| Crystal | Symmetry | Case | Theory | Cell volume per atom [Å³ per atom] | experiment |
|---|---|---|---|---|---|
| Na2HgI4 | P-42m | - | r2SCAN meta-GGA | 43.6 | - |
| hR3-calcium disilicide | - | - | optB88-vdW | 22.7 | CaSi2 (P-3m1): volume 22.25 Å³/atom (diffraction) |
| elemental silver | Fm3̄m | -1.5% biaxial strain in the (001) plane | r2SCAN meta-GGA | 17.1 | unstrained Ag (Fm-3m): volume 17.06 Å³/atom (diffraction) |
| ordered Hf₀.₂₅Zr₀.₅Ti₀.₂₅N | I4̄m2 | - | DFT (PBE) | 11.6 | - |
| fluorite-type nickel disilicide | - | -1.5% uniaxial strain along [001] | GFN1-xTB (tight binding) | 15.0 | unstrained NiSi2 (Fm-3m): volume 13.17 Å³/atom (diffraction) |
| TaW2N3 | P-62m | - | MACE-MPA-0 (machine-learned potential) | 10.1 | - |
| zinc blende indium(III) phosphide | F4̄3m | - | vdW-DF-cx | 26.1 | volume 25.03 Å³/atom (diffraction) |
| B2AsN | P-4m2 | - | PET-MAD-S 1.6 (machine-learned potential) | 9.6 | - |
| Cs2AgSbCl6 double perovskite | Fm-3m | - | r2SCAN meta-GGA | 30.6 | volume 30.32 Å³/atom (213 K, diffraction) |
| TiNbC (titanium niobium carbide) | P3m1 | - | PET-MAD-S 1.6 (machine-learned potential) | 13.6 | - |
| zinc blende ZnS | - | - | DFT (PBE) | 20.2 | volume 20.51 Å³/atom (diffraction) |
| α-lithia | - | - | r2SCAN meta-GGA | 8.0 | volume 8.22 Å³/atom (diffraction) |
| ordered YAs₀.₂₅P₀.₇₅ | Pm3̄m | - | DFT (PBEsol) | 22.4 | - |
| half-Heusler lithium zinc phosphide | - | - | DFT-LDA | 14.7 | volume 16.08 Å³/atom (diffraction) |
| B1 Ga1 N1 P1 | P3m1 | +2.4% biaxial strain in the (0001) plane | TPSS | 12.4 | - |
| L12 Ni₃Ge | - | - | r2SCAN meta-GGA | 11.1 | - |
| NbVN₂ (niobium vanadium nitride) | P6̄m2 | - | DFT (PBEsol) | 9.6 | - |
| Al1 B1 N2 | R3m | - | PET-MAD-S 1.6 (machine-learned potential) | 8.2 | - |
| ordered Ga₀.₅In₀.₅N | R3̄m | - | DFT (PBEsol) | 11.0 | - |
| B2 P1 Sb1 | R3m | -3% uniaxial strain along [0001] | r2SCAN+D4 | 14.4 | - |
| B19 WIr | Pmma | - | DFT (PBEsol) | 14.7 | volume 14.78 Å³/atom (diffraction) |
| γ-TiAl | P4/mmm | - | PET-OMAD-S (machine-learned potential) | 15.8 | - |
| antifluorite sodium selenide | Fm3̄m | -0.5% biaxial strain in the (111) plane | PET-OMAD-S (machine-learned potential) | 25.8 | unstrained Na2Se (Fm-3m): volume 26.31 Å³/atom (diffraction) |
| wurtzite indium(III) nitride | P6₃mc | - | TPSS | 16.0 | volume 15.39 Å³/atom (diffraction) |